Computed values

cubic lutetium oxide by r2SCAN meta-GGA => calculated hydrostatic band-gap deformation potential (∂Eg/∂ ln V) -2.40 eV, pressure coefficient of the energy gap (dE_g/dp) 14.7 meV per GPa, calculated derivative of the smallest direct bandgap with respect to ln V -2.40 eV
Ag7AuAl8O16 [P-6m2] by HSE06 hybrid DFT => V/N 11.1 Å3/atom
zircon-type lutetium phosphate by an estimate of Ce³⁺'s light (r²SCAN+U ΔSCF and a learned potential's force constants, scaled to measurement) => est. Ce(III) 5d-to-4f transition energy in emission 3.81 eV
tetragonal In6PtBa [P4/mmm] by r2SCAN meta-GGA => magnetization M 0.00 μB per atom
AgC4N3 [Ima2] by HSE06+D3 => ΔEf 0.55 eV atom⁻¹
hexagonal PdBaAs [P-6m2] by r2SCAN meta-GGA => magnetization M 0.00 μB per atom
Nb2OF8 [C2/m] by r2SCAN meta-GGA => ΔEf -3.23 eV atom⁻¹
rhombohedral HfSnNb2P6O24 [R3] by r²SCANh => calculated energy gap 4.51 eV